{"formula": "cubic PbSiO3", "sg": "No. 221", "case": "-1.5% biaxial strain in the (001) plane", "xc": "PET-OMat-S (machine-learned potential)", "volume [Å³ per atom]": 10.4, "experiment": "unstrained PbSiO3 (P2/c): volume 14.79 Å³/atom (diffraction)"}
{"formula": "InAl3P2Sb2", "sg": "Cm", "case": "+2% biaxial strain in the (001) plane", "xc": "evGW@r2SCAN", "calculated band gap [eV]": 1.76}
{"formula": "monoclinic Ga3PAsSb", "sg": "No. 8", "case": "on the lattice of In3PAsSb", "xc": "r²SCAN", "mean distance to the nearest neighbour [Å]": 2.606, "mean distance from the Ga site to its 4 nearest neighbours [Å]": 2.682}
{"formula": "monoclinic In2Te", "sg": "No. 12", "case": "-3% biaxial strain in the (001) plane", "xc": "SOGGA", "density of states within about 0.2 eV of the Fermi level [states/eV per atom]": 0.328, "energy relative to the unstrained cell [meV/atom]": 4.460, "mean in-plane stress, positive in tension [GPa]": -1.315}
{"formula": "trigonal Cs3YNb2O8", "sg": "No. 164", "xc": "r2SCAN+D3(BJ)", "remark": "doubtful", "hole mass (harmonic mean over directions) [m_e]": 3.331}
{"formula": "Be2CdPbSe4", "sg": "I-4", "xc": "HISS", "lowest optical phonon at the zone centre (negative if imaginary) [cm⁻¹]": 51.52}
{"formula": "tetragonal Rb2CaMgSb2", "sg": "No. 115", "xc": "SOGGA", "elastic constant C33 [GPa]": 32.18, "elastic constant C44 [GPa]": 8.23, "Poisson's ratio (Hill average)": 0.265, "longitudinal speed of sound in a polycrystal [km/s]": 3.181, "transverse speed of sound in a polycrystal [km/s]": 1.800, "elastic Debye temperature [K]": 180.5}
{"formula": "tetragonal Zn2AgGa", "sg": "No. 123", "xc": "SCAN+rVV10", "remark": "doubtful", "mean Fermi velocity [10⁵ m/s]": 11.64}
{"formula": "Pb2HgSeS2", "sg": "C2/c", "xc": "MACE-MPA-0 (machine-learned potential)", "lowest optical phonon at the zone centre (negative if imaginary) [cm⁻¹]": -42.01}
{"formula": "monoclinic Ag2CdSiSeTe3", "sg": "No. 8", "case": "-2.4% biaxial strain in the (100) plane", "xc": "HSE", "lowest optical phonon at the zone centre (negative if imaginary) [cm⁻¹]": 28.64}
{"formula": "Ca4Pt2FeNiN2", "sg": "I4/mmm", "case": "+0.8% biaxial strain in the (001) plane", "xc": "MACE-MPA-0 (machine-learned potential)", "lowest optical phonon at the zone centre (negative if imaginary) [cm⁻¹]": 33.24}
{"formula": "rhombohedral Sr2Ir3Ge", "sg": "No. 166", "xc": "HSE", "calculated band gap [eV]": 0.00}